Calculated properties

crystal	symmetry	case	method	remark	result	experiment
As$_{3}$GaIn$_{2}$	Cc, #9	-	PET-OMat-S (machine-learned potential)	-	relative energy E$_{rel}$ (reference: Imm2 ordering) -2.102 meV per atom	-
GeO$_{4}$Sn$_{3}$	C2/m, #12	-	HSE06@PBE	-	calculated band gap 0.7 eV	-
NbO$_{4}$V	P2$_{1}$, #4	+1% uniaxial strain parallel to [100]	DFT (PBEsol)	-	distance from Nb to its farthest first-shell neighbor 1.996 Å; mean lateral strain ε$_{lat}$ -0.351 %	-
Fe5Ni2	C2/m	+1.2% biaxial strain in the (001) plane	DFT (PBE)	-	distance from Fe to its farthest first-shell neighbor 2.980 Å; strain component in the direction normal to (001) -0.799 %	-
BaS$_{3}$Zr	P3m1, #156	-	GW (G0W0@LDA)	-	calculated band gap 2.2 eV	BaS3Zr (Pnma): band gap 1.92 eV (single crystal, 295 K, band-to-band photoluminescence)
RuSiV	P31m, #157	lattice parameters set to WRuSi values	DFT (PBEsol)	-	total magnetic moment per atom 0.2 Bohr magnetons per atom	-
Ag$_{6}$Mg	I4/mmm, #139	+1% [100] uniaxial strain, lateral dimensions fixed	EAM (force field)	-	elastic strain energy 0.696 meV per atom; σ (uniaxial, tension positive) 1.220 GPa	-
FeSSe	Pmn2$_{1}$, #31	-1.2% equibiaxial strain in (100)	GW (G0W0@PBEsol)	-	calculated min. direct gap 1.022 eV	-
InPd	R-3m, #166	-	revPBE	-	electronic density of states near the Fermi level (within about 0.2 eV) 0.387 states/eV per atom; Fermi velocity averaged over the Fermi surface 8.380 10⁵ m/s	-
inverse perovskite AlCSc$_{3}$	-	-	r2SCAN meta-GGA	doubtful	electronic density of states near the Fermi level (within about 0.2 eV) 0.130 states/eV per atom	-
Ti4HfCN4	R3m	+2% uniaxial strain along [11-20]	vdW-DF	-	electronic density of states near the Fermi level (within about 0.2 eV) 0.399 states/eV per atom	-
F$_{3}$Pd$_{4}$S$_{5}$	Imm2, #44	-	DFT (PBEsol)	-	electronic density of states near the Fermi level (within about 0.4 eV) 0.538 states/eV per atom	-
zinc-blende SeZn	F-43m, #216	-	DFT (PBEsol)	-	K$_{0}$ 65 GPa	bulk modulus 62.4 GPa
Au$_{2}$Cu	P-3m1, #164	(0001) plane strained biaxially by +1.5%, remaining dimensions unchanged	SevenNet-l3i5 (machine-learned potential)	-	elastic strain energy 6.015 meV per atom; average in-plane normal stress (+ tensile, − compressive) 3.760 GPa	-
CdMgS$_{5}$Zn$_{3}$	R3m, #160	-	RPBE	-	harmonic mean of the directional hole effective masses 0.610 m_e	-
IrLa$_{2}$Pd$_{3}$Si$_{4}$	P4mm, #99	-	PET-MAD-S 1.6 (machine-learned potential)	-	softest optical mode frequency at q = 0 (negative if unstable) 69.75 cm^-1	-
Na$_{6}$OSe$_{5}$	P3, #143	-	MACE-MPA-0 (machine-learned potential)	doubtful; without LO-TO splitting	ω$_{max}$(Γ) 549 cm^-1	-
Al$_{3}$PSb$_{2}$	Imm2, #44	lattice parameters set to Ga$_{3}$PSb$_{2}$ values	DFT-LDA	-	K$_{0}$ 70 GPa	-
MoNb$_{2}$S$_{8}$W	-	two-dimensional crystal, biaxial in-plane strain ε = -0.5%	DFT-LDA	-	EA 6.1 eV	-
siderite (CFeO$_{3}$)	R-3c, #167	+3% [1-100] uniaxial strain, lateral dimensions fixed	DFT (PBEsol)	-	electronic density of states near the Fermi level (within about 0.2 eV) 0.939 states/eV per atom; DOS spin polarization near E$_{F}$ -100 %; largest single-site spin moment (m$_{max}$) 3.400 μB; elastic strain energy 5.309 meV per atom; σ (uniaxial, tension positive) 6.090 GPa	unstrained CFeO3 (calcite type, R-3c): ordered moment 5 μB (for Fe, neutron diffraction)
MoNbS$_{4}$	-	two-dimensional crystal, uniaxially strained in-plane by +1.5%, normal to a shortest lattice vector, remaining dimensions unchanged	PET-MAD-S 1.6 (machine-learned potential)	-	elastic strain energy 2.158 meV per atom; 2D uniaxial stress σ (positive in tension) 1.487 N/m	-
matlockite-type SrFCl	P4/nmm	+3% uniaxial strain along [100], other dimensions held	DFT (PBEsol)	-	total (electronic + ionic) dielectric constant 10	unstrained SrFCl (P4/nmm): static permittivity 7 (along c)
Sn3GeTe4	R3m	-1.2% biaxial strain in the (10-10) plane	DFT (PBEsol)	-	volume per atom 30 Å^3/atom	-
Zn	Fm-3m	-	SCAN	doubtful	Fermi velocity averaged over the Fermi surface 13.90 10⁵ m/s	-
NbSi$_{8}$Ti$_{4}$Zr$_{3}$	Pmm2, #25	-	DFT (PBE)	-	volume per atom 16 Å^3/atom	-
CrSe$_{2}$	P-3m1, #164	-	r²SCAN+rVV10	-	total magnetic moment per atom 0.8 Bohr magnetons per atom	-
RuIrGeSi	P4mm	-	SevenNet-0 (machine-learned potential)	doubtful: it relaxed to a cell whose proportions differ from the given one's by over 8%	softest optical mode frequency at q = 0 (negative if unstable) -90.74 cm^-1	-
InN$_{2}$Sc	R-3m, #166	under an applied pressure of 6 GPa	GW (G0W0@PBE)	-	calculated min. direct gap 3.331 eV	-
Si$_{4}$TaZr	F222, #22	+2% uniaxial strain parallel to [001]	DFT (PBEsol)	-	distance from Zr to its farthest first-shell neighbor 3.305 Å; mean lateral strain ε$_{lat}$ -0.397 %	-
SrAu5	P6/mmm	-	DFT (PBEsol)	-	bulk resistivity × MFP, c direction 8.597 10⁻¹⁶ Ω m²	-
Cu$_{3}$GaNi$_{3}$Ta	Pmmm, #47	-	r2SCAN meta-GGA	-	electronic density of states near the Fermi level (within about 0.2 eV) 0.856 states/eV per atom	-
Al$_{2}$AsP	R3m, #160	under an applied pressure of 6 GPa	DFT-LDA	-	volume per atom 20 Å^3/atom	-